Task: estimate the DFT (PBEsol) result for rhombohedral Pb2SnTiO6 in No. 160.
Answer: average electron effective mass 0.85 m_0

Q: What does DFT (PBE) give for rhombohedral silver chromium disulfide in No. 160?
A: The elastic constant C44 is 19.92 GPa, the highest spin magnetic moment among all atomic sites is 2.887 μ_B, the ν_VRH is 0.337, the longitudinal wave speed cL in a polycrystal is 4.805 km/s, the polycrystalline transverse sound velocity is 2.382 km/s and the Debye characteristic temperature from elastic data is 301.4 K.
In the lab, it shows an ordered moment of 2.66 μB (for Cr, at 1.5 K, by neutron diffraction, on a powder).

Q: What does DFT (LDA) give for orthorhombic Si2GeSn in No. 51 (+1.6% axial strain along [100] at fixed cross-section)?
A: The electronic density of states near the Fermi level (within about 0.2 eV) is 0.102 states/eV per atom, the strain-induced change in total energy is 2.220 meV atom⁻¹ and the uniaxial stress (tension positive) is 1.877 GPa.

Task: estimate the PET-OMat-S (machine-learned potential) result for cubic ScGa3C in No. 221.
Answer: mean atomic volume 16.8 Å³ per atom

Task: estimate the DFT (PBE) result for hexagonal CuCo in No. 187.
Answer: in-plane ρ0 × λ (⊥ c) 5.708 10⁻¹⁶ Ω m², ρ0λ along c 9.499 10⁻¹⁶ Ω m², ν_VRH 0.328, longitudinal wave speed cL in a polycrystal 5.343 km/s, polycrystalline transverse sound velocity 2.701 km/s and Debye characteristic temperature from elastic data 399.7 K

Task: estimate the TPSS result for rhombohedral HfZr4C2N3 in No. 166.
Answer: electronic density of states near the Fermi level (within about 0.2 eV) 0.242 states/eV per atom

Q: What does WC give for WC-type niobium(III) nitride (+2% axial strain along [0001] at fixed cross-section)?
A: The electronic density of states near the Fermi level (within about 0.2 eV) is 0.105 states/eV per atom, the strain-induced change in total energy is 10.53 meV atom⁻¹ and the uniaxial stress (tension positive) is 15.50 GPa.

Task: estimate the DFT (PBE) result for orthorhombic SnSiO4 in No. 47 (P = 20 GPa).
Answer: largest Sn–ligand distance in the first coordination shell 2.023 Å and volumetric change -7.678 %

Q: What does DFT (PBEsol) give for hexagonal BaAlGa in No. 187 (remark: without LO-TO splitting)?
A: The top zone-centre optical mode is 269 cm-1.

Task: estimate the DFT (PBE) result for wurtzite GeC in P63mc.
Answer: density 5.755 g/cm^3, average nearest-neighbour interatomic distance 1.991 Å, lattice parameter a 3.248 Å, length of lattice vector c 5.345 Å and avg. NN distance at the Ge site (4 neighbors) 1.994 Å

Q: What does DFT (LDA) give for Zr2SC MAX phase (remark: doubtful: it includes the strain energy of another functional's geometry)?
A: The formation enthalpy is -1.63 eV per atom.

Task: estimate the DFT (PBEsol) result for Cs2CuF6 in Fm-3m (-3% biaxial strain in the (001) plane).
Answer: magnetization M 0.11 μB per atom

Task: estimate the EAM (force field) result for FePtNi2 in Pmmm (+2.4% biaxial strain in the (001) plane).
Answer: mean atomic volume 11.9 Å³ per atom

Task: estimate the DFT (r2SCAN) result for ZnCr2O4 in Fd-3m (+2.4% biaxial strain in the (001) plane) (remark: not the ground state).
Answer: magnetization M 0.86 μB per atom

Q: What does DFT (PBE) give for rhombohedral Sb in R-3m (remark: doubtful)?
A: The electronic density of states near the Fermi level (within about 0.4 eV) is 0.162 states/eV per atom.

Q: What does hybrid DFT (HSE06) give for AlIn3N4 in Cm (-0.75% biaxial strain in the (010) plane)?
A: The theoretical smallest direct gap is 1.521 eV.

Task: estimate the PBE+D3 result for BaCaF2I2 in R3m.
Answer: formation enthalpy -3.10 eV per atom

Task: estimate the GW (G0W0 from PBE) result for anatase TiO2 in I41/amd.
Answer: theoretical band gap 3.59 eV
When it is measured, the band gap is 3.2 eV (anatase).

Q: What does HSEsol give for PbSb2Te4 in R-3m?
A: The theoretical band gap is 0.39 eV.

Task: estimate the DFT (r2SCAN) result for tetragonal Mg3Zn3As4 in No. 111.
Answer: mean atomic volume 21.6 Å³ per atom

Task: estimate the DFT (r2SCAN) result for trigonal Re2SeTe3 in No. 156 (remark: doubtful: it includes the strain energy of another functional's geometry).
Answer: formation enthalpy 0.09 eV per atom

Task: estimate the DFT (PBEsol) result for orthorhombic CsHClF in No. 46 ((010)-plane biaxial strain: -1%).
Answer: theoretical band gap 5.21 eV

Q: What does DFT (PBE) give for rhombohedral Pb2Pd3Ge in No. 166?
A: The mean atomic volume is 19.7 Å³ per atom.

Task: estimate the DFT (PBE) result for LuF3 in P-3m1 (-1.2% biaxial strain in the (0001) plane).
Answer: strain-induced change in total energy 3.469 meV atom⁻¹ and ⟨σ∥⟩ (tension positive) -2.719 GPa